Calculated properties

Q: What does r²SCAN give for Ba3RuH6O [P4/mbm]?
A: The ΔE_f is -1.02 eV/atom.

Task: estimate the r2SCAN+U result for TaV2O6(PO4) [#85].
Answer: ΔE_f -2.58 eV/atom

Q: What does r²SCAN give for double perovskite Ba2ScSbO6?
A: The ΔE_f is -2.95 eV/atom.

Task: estimate the r²SCAN result for Ca6GeO8 [#225].
Answer: ΔE_f -2.95 eV/atom

Task: estimate the r2SCAN+rVV10 result for In7Se2S7 [C2/m].
Answer: ΔE_f -0.68 eV/atom

Task: estimate the HSE result for Pb2SnGeTe4 [R3m].
Answer: ΔE_f -0.29 eV/atom

Task: estimate the r2SCAN+rVV10 result for Cs4Fe3AuAl3H18 [#2].
Answer: ΔE_f -0.23 eV/atom

Task: estimate the r²SCAN result for Ba3TiO5 [Amm2].
Answer: ΔE_f -3.15 eV/atom

Task: estimate the r2SCAN+D4 result for TiO(SeO3) [#12].
Answer: ΔE_f -2.08 eV/atom

Q: What does r2SCAN+rVV10 give for LiIn4AlSe3S5 [#160]?
A: The ΔE_f is -0.87 eV/atom.

Q: What does r²SCAN give for Hf2CI2 [#164]?
A: The ΔE_f is -0.95 eV/atom.

Q: What does r²SCAN give for Sr3CaAl2Ir2SbAsO6 [#7] (no spin)?
A: The ΔE_f is -2.38 eV/atom.

Q: What does r²SCAN give for Li5BN4 [#123]?
A: The ΔE_f is -0.62 eV/atom.

Task: estimate the r²SCAN result for NaF3 [#165].
Answer: ΔE_f -1.45 eV/atom

Task: estimate the r2SCAN+U result for Ba12Ni11O33 [#155].
Answer: ΔE_f -1.92 eV/atom

Q: What does r²SCAN give for chalcopyrite AgInTe2?
A: The ΔE_f is -0.38 eV/atom.
As measured, it has a formation enthalpy of -0.2982 eV/atom (powder, 298 K, solid-state EMF at 420-489 K).

Task: estimate the r2SCAN+rVV10 result for ordered Hg0.5Cd0.25Zn0.25Se [#111].
Answer: ΔE_f -0.49 eV/atom

Q: What does r2SCAN+rVV10 give for LiCaPdSb [#216]?
A: The ΔE_f is -0.84 eV/atom.

Q: What does r²SCAN give for TiTaTc2 [#225]?
A: The ΔE_f is -0.59 eV/atom.

Q: What does r²SCAN give for CuCoO2 [#194]?
A: The ΔE_f is -1.11 eV/atom.

Q: What does r2SCAN+rVV10 give for full-Heusler Fe2TiSn?
A: The ΔE_f is -0.15 eV/atom.

Task: estimate the r2SCAN+U result for VOCl [I4/m].
Answer: ΔE_f -2.04 eV/atom
As measured, VOCl (Pmmn) has a formation enthalpy of -602.5 kJ/mol, or -2.081 eV/atom (298 K).

Q: What does r2SCAN+rVV10 give for Be4GeTe5 [#156]?
A: The ΔE_f is -0.34 eV/atom.

Q: What does r²SCAN give for CuB6Se2 [#15]?
A: The ΔE_f is -0.21 eV/atom.

Task: estimate the r²SCAN result for Ag2BeSiO4 [#20].
Answer: ΔE_f -1.92 eV/atom

Q: What does r²SCAN give for alpha-RuP4 [P21/c]?
A: The ΔE_f is -0.51 eV/atom.

Q: What does r²SCAN give for marcasite-type FeSe2?
A: The ΔE_f is -0.30 eV/atom.
Experimentally, it has a formation enthalpy of -108.7 kJ/mol (powder, 298.15 K, assessed thermochemical data).

Task: estimate the r²SCAN result for La3Cu3BiSb3 [#160].
Answer: ΔE_f -0.80 eV/atom

Q: What does r²SCAN give for NaBa4Y2B8O18Cl3 [#102]?
A: The ΔE_f is -2.93 eV/atom.

Q: What does r²SCAN give for Ni15Zn4As [#123]?
A: The ΔE_f is -0.12 eV/atom.

Task: estimate the r²SCAN result for Y2O2(O2) [#12].
Answer: ΔE_f -3.23 eV/atom

Task: estimate the r2SCAN+rVV10 result for K2CdGeO4 [#29].
Answer: ΔE_f -1.80 eV/atom